Benchmark for Li3AlH6 (R-3)

### Density
| source | value | notes |
|---|---|---|
| PBEsol | 1.049 g/cm³ | calculated |
| r2SCAN+rVV10 | 1.04 g/cm³ | calculated |
| r2SCAN | 1.03 g/cm³ | calculated |
| HSE06 | 1.04 g/cm³ | calculated |
| PBE | 1.02 g/cm³ | calculated |
| measured | 1.02 g/cm³ | - |

### Volume
| source | value | notes |
|---|---|---|
| r2SCAN+rVV10 | 8.59 Å³/atom | calculated |
| PBEsol | 8.521 Å³/atom | calculated |
| PBE | 8.77 Å³/atom | calculated |
| HSE06 | 8.62 Å³/atom | calculated |
| PBE+D3(BJ) | 8.271 Å³/atom | calculated |
| MS2 | 8.512 Å³/atom | calculated |
| r2SCAN | 8.66 Å³/atom | calculated |
| PET-OMAD-S (machine-learned potential) | 8.527 Å³/atom | calculated |
| measured | 8.94 Å³/atom | diffraction |

### Lattice constant c
| source | value | notes |
|---|---|---|
| PBEsol | 9.357 Å | calculated |
| r2SCAN | 9.373 Å | calculated |
| measured | 9.513 Å | diffraction |

### Formation energy
| source | value | notes |
|---|---|---|
| r2SCAN | -0.34 eV/atom | calculated |
| PBE | -0.277 eV/atom | calculated |
| HSE06 | -0.315 eV/atom | calculated |
| r2SCAN+rVV10 | -0.348 eV/atom | calculated |
| measured | -311 kJ/mol, or -0.3223 eV/atom | formation enthalpy, most negative of the experimental literature values in a review |
| measured | -298.5 kJ/mol, or -0.3094 eV/atom | formation enthalpy, least negative of the experimental literature values in a review |